Computed values

When CuAuLi8 in I41/a (+1% biaxial strain in the (001) plane) is calculated with DFT-r2SCAN, the calculated bandgap is 0.00 eV.
We ran DFT-HSE06 on Rb3CoH6 in Fm-3m, No. 225 (-1.2% biaxial strain in the (111) plane) and found that its calculated bandgap is 4.49 eV.
When Y3Co2Sn3 in C2/m, No. 12 (-1.5% biaxial strain in the (001) plane) is calculated with DFT-PBEsol, the calculated bandgap is 0.00 eV.
We ran DFT-HSE06 on TlGa2 in I4/mmm, No. 139 (remark: doubtful: it relaxed to a cell whose proportions differ from the given one's by over 8%) and found that its calculated bandgap is 0.00 eV.
When Ga in R-3m (-1.5% biaxial strain in the (0001) plane) is calculated with DFT-PBEsol, the calculated bandgap is 0.00 eV. Experiment gives unstrained Ga (Cmce) a band gap of 0 eV (a metal, no gap).
When LaSO in Cmce, No. 64 is calculated with DFT-HSE06, the calculated bandgap is 2.55 eV. Experiment gives it a band gap of 2.56 eV (powder, diffuse reflectance).
We ran DFT-HSE06 on Pd2Cu7Sn3 in Imm2, No. 44 and found that its calculated bandgap is 0.00 eV.
When In2Si2O7 (indium disilicate) in P21/m, No. 11 is calculated with TPSSh, the calculated bandgap is 3.51 eV.
We ran PBEsol+SOC on PuMn2 in Fd-3m and found that its calculated bandgap is 0.00 eV.
We ran DFT-HSE06 on Be2Cd3SSe4 in I-4m2, No. 119 (+3% biaxial strain in the (001) plane) and found that its calculated bandgap is 2.08 eV.
When ScIn3S6 in R32, No. 155 (R32 order with 50% unlike pairs) is calculated with DFT-HSE06, the calculated bandgap is 2.15 eV.
When Ag6Ge2O7 in P21, No. 4 is calculated with DFT (LDA), the calculated bandgap is 0.00 eV.
We ran HISS on cubic Laves phase uranium dialuminide (+1% uniaxial strain along [001]) and found that its calculated bandgap is 0.00 eV. Experiment gives unstrained UAl2 (Fd-3m) a band gap of 0 eV (a metal, no gap).
When Be5Fe in F-43m, No. 216 (-1.5% uniaxial strain along [001]) is calculated with optB88-vdW+SOC, the calculated bandgap is 0.00 eV.
We ran PBE0@PBE on ordered Sn0.25Ge0.75Se0.75Te0.25 in Pm, No. 6 (+1.2% biaxial strain in the (001) plane) and found that its calculated bandgap is 1.72 eV.
When Sr4Al6O12Te sodalite is calculated with DFT-HSE06, the calculated bandgap is 3.85 eV.
When C4HN5 in P21/c, No. 14 (+0.5% uniaxial strain along [100]) is calculated with DD-RSH-CAM, the calculated bandgap is 7.05 eV.
When kotulskite (palladium monotelluride) (+3.38% shear strain between [1-100] and [0001]) is calculated with HSE03, the calculated bandgap is 0.00 eV. In experiments on unstrained PdTe (NiAs type, P63/mmc), the band gap is 0 eV (a metal, no gap).
We ran HSE06+D3(BJ) on CBr2Se4 in Pna21, No. 33 (at 1.5 GPa) and found that its calculated bandgap is 2.05 eV.
When CdSn2Se2Te in Fmmm, No. 69 is calculated with DFT-r2SCAN, the calculated bandgap is 0.00 eV.
We ran DFT-PBEsol on Mn2Rh3As in P-3m1, No. 164 and found that its calculated bandgap is 0.00 eV.
We ran OFR2 on KAgPtF6 in P312, No. 149 (-1% biaxial strain in the (0001) plane) and found that its calculated bandgap is 2.06 eV.
We ran DFT-HSE06 on BaAl2SnO6 in R-3 (on the lattice of BaAl2PbO6) and found that its calculated bandgap is 5.07 eV.
We ran DFT-HSE06 on Ca4Au3Sb in I4/mmm, No. 139 and found that its calculated bandgap is 0.00 eV.
When Ru4Co5 in I4/mmm, No. 139 is calculated with GAM, the calculated bandgap is 0.00 eV.
We ran evGW0@r2SCAN on CsK2Cu3C6 in C2/m and found that its calculated bandgap is 3.57 eV.
We ran HSE06@PBE on SnGeSi4N8 in Pm and found that its calculated bandgap is 4.28 eV.
When Fe7InN2 in Fm-3m, No. 225 (+1.5% biaxial strain in the (001) plane) is calculated with HISS, the calculated bandgap is 0.00 eV.
We ran PBEsol+D3(BJ)-ATM+SOC on Kr (krypton) in Fm-3m, No. 225 and found that its calculated bandgap is 6.92 eV. In experiments on Kr (solid, Fm-3m), the band gap is 11.6 eV (single crystal).
We ran HSE06@PBE on TaNbO5 in Pm (at 5 GPa) and found that its calculated bandgap is 3.84 eV.
We ran rVV10 on C4H5N3Se5 in P-1, No. 2 and found that its calculated bandgap is 0.83 eV.
We ran mBEEF on In2S3 (indium sulfide) in Cc, No. 9 (-3% uniaxial strain along [010]) and found that its calculated bandgap is 2.35 eV. Experimentally, unstrained In2S3 (β, I41/amd) has a band gap of 2.1 eV (indirect).